In5PAs4 [I-4m2], (001) plane strained biaxially by +3% by DFT-PBE -> average volume per atom 29.7 Å3/atom
SmGdSe3 [Pnma] by PBE+U -> average volume per atom 25.9 Å3/atom
Co3Ag3In2Bi2 [Pmm2] by DFT-PBEsol -> average volume per atom 19.0 Å3/atom
In2PSb [R3m] by vdW-DF -> average volume per atom 33.3 Å3/atom
magnesium metagermanate [C2/m] by rigid-ion Morse (force field) -> average volume per atom 11.1 Å3/atom; vs measured: MgGeO3 (C2/c): volume = 10.88 Å³/atom (293 K, diffraction)
Bi3SbTe6 [R-3m] by MACE-MPA-0+D3(BJ) (machine-learned potential) -> average volume per atom 33.4 Å3/atom
Sc2InAlO6 [R3], R3-ordered, unlike-pair fraction 77% by DFT-PBE -> average volume per atom 11.4 Å3/atom
CrAlO2Cl2 [Pmm2] by rev-vdW-DF2 -> average volume per atom 15.4 Å3/atom